MgNb2O4 [Pbcn] / PBEsol / bulk elastic modulus 167 GPa
Zr<sub>3</sub>Si<sub>2</sub>C<sub>2</sub> [P-3m1, trigonal] / PBEsol / bulk elastic modulus 161 GPa
YTaO<sub>4</sub> [I4<sub>1</sub>/amd, tetragonal] / r2SCAN / bulk elastic modulus 139 GPa
Cs4NaSnWO3F9 [P3m1] / r2SCAN / bulk elastic modulus 26 GPa
CaHgCdF<sub>6</sub> [P-6, hexagonal] / r²SCAN+rVV10 / bulk elastic modulus 115 GPa
Zr<sub>3</sub>O<sub>3</sub>N<sub>2</sub> [P-1, triclinic] / r2SCAN / bulk elastic modulus 170 GPa
TaB [Cmcm] / r2SCAN / bulk elastic modulus 301 GPa [expt.: bulk modulus = 302 GPa (compression measurement)]
La<sub>4</sub>Se [P4/nmm, tetragonal] / r²SCAN+rVV10 / bulk elastic modulus 36 GPa
CoAu<sub>7</sub>Bi<sub>6</sub>Sb<sub>10</sub> [R-3, rhombohedral] / r2SCAN / bulk elastic modulus 78 GPa
Al<sub>2</sub>BiSb [I-42d, tetragonal] / r2SCAN / bulk elastic modulus 50 GPa
Ca<sub>3</sub>Al<sub>2</sub>Ge<sub>3</sub>O<sub>12</sub> [Ia-3d, cubic] / r2SCAN / bulk elastic modulus 155 GPa
LiBeNbO<sub>3</sub> [P3m1, trigonal] / r2SCAN / bulk elastic modulus 176 GPa
FrLiAl<sub>4</sub>Sb<sub>2</sub>Te<sub>4</sub> [C2, monoclinic] / r²SCAN+D4 / bulk elastic modulus 27 GPa
Cs2Cd2AsTeCl [I4mm] / r2SCAN / bulk elastic modulus 20 GPa
Fe<sub>2</sub>Au [I4/mmm, tetragonal] / r2SCAN / bulk elastic modulus 165 GPa
WO<sub>2</sub> [I4/m, tetragonal] / r2SCAN / bulk elastic modulus 166 GPa